Computed values

Task: estimate the DFT (r2SCAN) result for Pt₅Ga₃ [Pbam, #55] (-1% uniaxial strain parallel to [001]).
Answer: cell volume per atom 14.9 Å^3/atom
As measured, unstrained Pt5Ga3 (Cmmm) has a volume of 14.74 Å³/atom (diffraction).

Task: estimate the PBE0 result for orthorhombic HgO.
Answer: theoretical VBM–CBM gap 2.83 eV
In the lab, HgO (Pnma) shows a band gap of 2.15 eV (300 K).

Q: What does hybrid DFT (HSE06) give for Sr₂FeNbO₆ [C2/m, #12] (+2.4% uniaxial deformation along [010], cell otherwise fixed) (remark: not the ground state)?
A: The theoretical VBM–CBM gap is 2.75 eV.
In experiments on unstrained Sr2FeNbO6 (cubic double perovskite, Fm-3m), the band gap is 2.06 eV.

Task: estimate the hybrid DFT (HSE06) result for Na₂ScBiSe₂S₂ [P2/m, #10] (ε_biax = +1% in the (001) plane).
Answer: absorption edge at α = 10 μm⁻¹ 3.238 eV, reflectance R at λ = 589 nm 23.05 %, RI at 589 nm 2.847, extinction coefficient k at 589 nm 0.000, RI at 193 nm 1.491 and extinction coefficient k at 193 nm 2.115

Q: What does vdW-DF-cx give for Ca₂GeS₄ [P2₁/m, #11] (+1.2% uniaxial strain parallel to [001])?
A: The theoretical VBM–CBM gap is 2.11 eV.

Task: estimate the HSE06+D3(BJ) result for C₁₂H₁₁Cl₃CoN₆ [P-1, #2].
Answer: theoretical VBM–CBM gap 3.71 eV

Q: What does hybrid DFT (HSE06) give for LaTaO₄ [Pbca, #61] (ε_biax = +2.4% in the (001) plane)?
A: The longest Ta–X distance (X = first-shell neighbor) is 2.162 angstrom and the out-of-plane strain normal to (001) is -2.345 %.

Q: What does r²SCAN+rVV10 give for MnAl₆ [Cmcm, #63]?
A: The density of states within about 0.4 eV of the Fermi energy is 0.311 states/eV per atom.

Task: estimate the hybrid DFT (HSE06) result for Sn₄Zn₄Te₃Se₅ [Cmm2, #35] (Cmm2 configuration, 58% heteroatomic pairs) (remark: doubtful: it includes the strain energy of another functional's geometry).
Answer: ΔE_f -0.44 eV per atom

Q: What does DFT (PBEsol) give for RbScSSe [R3m, #160] (at the lattice parameters of KScSSe)?
A: The bulk modulus B_0 is 61 GPa.

Task: estimate the AM05 result for PbBi₂HfO₆ [R3, #146].
Answer: cell volume per atom 16.0 Å^3/atom

Q: What does WC give for Ag₃Sn [Fm-3m, #225]?
A: The density of states within about 0.2 eV of the Fermi energy is 0.221 states/eV per atom and the average Fermi velocity is 11.67 10⁵ m/s.

Task: estimate the SCAN result for In2Al5P3As4 [R3m] (at 1 GPa).
Answer: electron band mass 0.33 m₀

Task: estimate the PET-MAD-S 1.6 (machine-learned potential) result for BaSrPCl [R3m, #160].
Answer: ΔE_f -1.98 eV per atom

Task: estimate the DFT (PBEsol) result for Sc₃SiSe₂ [C2/m, #12] (C2/m ordered phase).
Answer: density of states within about 0.4 eV of the Fermi energy 0.345 states/eV per atom and energy relative to the ordered C2/c structure 3.260 meV per atom

Task: estimate the LAK result for MgCdZn₄O₆ [P3, #143] (ε_biax = +3% in the (0001) plane).
Answer: theoretical lowest direct bandgap 1.573 eV

Q: What does r²SCAN+rVV10+SOC give for Hf₃Co₆B₃Si₂Ge [Fmm2, #42]?
A: The density of states within about 0.4 eV of the Fermi energy is 0.432 states/eV per atom.

Task: estimate the WC result for Ca₃Mn₂CoRu₃P₆ [F222, #22].
Answer: density of states within about 0.4 eV of the Fermi energy 0.561 states/eV per atom

Q: What does MACE-MPA-0+D3(BJ) (machine-learned potential) give for HgIn₄As₄Se [R3m, #160]?
A: The ΔE_f is -0.19 eV per atom.

Q: What does r²SCAN+D3(BJ) give for Ti₃S₂Se₂Te₂ [P3m1, #156]?
A: The ρ is 5.047 g/cm³, the mean nearest-neighbour distance is 2.535 angstrom, the lattice parameter a is 3.560 angstrom, the lattice constant c is 18.61 angstrom and the mean distance d_avg of the 6 nearest atoms from the Ti site is 2.579 angstrom.

Q: What does PET-MAD-S 1.6 (machine-learned potential) give for Pb₄HgSe₅ [R-3m, #166]?
A: The cell volume per atom is 28.4 Å^3/atom.

Task: estimate the MACE-MPA-0 (machine-learned potential) result for PdAu₂In [P3m1, #156] (-2.25% uniaxial deformation along [11-20], cell otherwise fixed).
Answer: strain energy 2.984 meV per atom and tension-positive uniaxial stress -2.379 GPa

Task: estimate the DFT-LDA result for BaLuCuCoO₅ [P4mm, #99].
Answer: density of states within about 0.2 eV of the Fermi energy 0.521 states/eV per atom and maximum local spin moment 0.000 Bohr magnetons

Q: What does rigid-ion Morse (force field) give for LiZn2ScO4 [Ama2] (remark: doubtful: it relaxed to a cell whose proportions differ from the given one's by over 8%)?
A: The cell volume per atom is 12.2 Å^3/atom.